r²SCAN0 gives rutile TiO2 (P42/mnm) a theoretical band gap E$_{g}$ of 4.38 eV. In experiments on it, the band gap is 3.05 eV (rutile). MACE-MPA-0 (machine-learned potential) gives In2GeSiO7 (Cm) a G$_{VRH}$ of 51.87 GPa and a Young's modulus (Voigt–Reuss–Hill average) of 137.2 GPa. DFT (PBEsol) gives ordered Mg$_{0.5}$Zn$_{0.5}$O (#7) a unit-cell parameter a of 6.079 angstrom, a cell parameter along the b axis of 5.653 angstrom, a unit-cell parameter c of 6.121 angstrom, a ρ of 4.262 g cm⁻³, an average distance from each atom to its closest neighbor of 1.967 angstrom and an angle between the a and c axes of the conventional cell of 115.6 deg. DFT (PBEsol) gives CuTi (#166) a DOS at E$_{F}$ of 1.135 states/eV per atom, an average band velocity magnitude at E$_{F}$ of 3.670 10⁵ m/s and a total energy with respect to the P-6m2 structure of 5.36 meV atom⁻¹. DFT (PBE) gives CoFe$_{5}$Se$_{6}$ (#164) (-0.75% uniaxial strain along [11-20]) a mean lateral strain ε$_{lat}$ of 0.249 %. MEAM (force field) predicts that NiCo$_{8}$Fe$_{2}$Mn (#35) has a G$_{VRH}$ of 79.09 GPa and a Young's modulus (Voigt–Reuss–Hill average) of 209.4 GPa. MS2 predicts that HfGeN$_{2}$ (#12) has a N(E) within ~0.2 eV of E$_{F}$ of 0.111 states/eV per atom. MEAM (force field) predicts that Co$_{3}$Fe$_{2}$Mn (#47) has an atomic volume of 11.5 Å³/atom. DFT (PBE) predicts that Ta$_{5}$HfN$_{6}$ (#187) (remark: doubtful: it includes the strain energy of another functional's geometry) has an enthalpy of formation of -1.13 eV per atom. SevenNet-0 (machine-learned potential) predicts that LuAg2GaO4 (C2/m) (remark: without LO-TO splitting) has a maximum zone-center phonon frequency (no LO-TO splitting) of 614 cm⁻¹. EAM (force field) gives Co (Fm-3m) a G$_{VRH}$ of 59.92 GPa, a Young's modulus (Voigt–Reuss–Hill average) of 161.4 GPa, an elastic tensor component C$_{11}$ of 213.5 GPa, an elastic tensor component C$_{12}$ of 157.4 GPa, an elastic tensor component C$_{44}$ of 99.08 GPa and a Poisson's ratio from the Hill-averaged bulk and shear moduli of 0.347. In experiments on Co (Fm-3m), the Young's modulus is 199.7 GPa (β (fcc), 298 K), the C11 is 225 GPa (298 K), the C12 is 160 GPa (298 K), the C44 is 92 GPa (298 K) and the Poisson's ratio is 0.337 (β (fcc), 298 K). In experiments on Co (P63/mmc), the shear modulus is 78 GPa. DFT (PBE) predicts that CdGePSb (#160) (on the lattice of CdGePAs) has an average band velocity magnitude at E$_{F}$ of 3.833 10⁵ m/s. PBE+U predicts that CoBaNaF$_{6}$ (#9) has an enthalpy of formation of -3.10 eV per atom. DFT (PBEsol) gives Sn$_{3}$Hf$_{3}$N$_{8}$ (#166) a directionally averaged hole effective mass (harmonic mean) of 0.899 m₀. DFT (LDA) predicts that CuSe (F-43m) has an elastic tensor component C$_{44}$ of 18.30 GPa, a Poisson's ratio from the Hill-averaged bulk and shear moduli of 0.436, a polycrystalline P-wave velocity of 4.101 km/s, a speed of sound (shear waves, polycrystal) of 1.377 km/s and a θ$_{D}$^el of 173.4 K. TPSS gives PtMg$_{2}$Li (#225) (+2% biaxial strain in the (111) plane, other dimensions held) a N(E) within ~0.2 eV of E$_{F}$ of 0.374 states/eV per atom and an average band velocity magnitude at E$_{F}$ of 8.131 10⁵ m/s.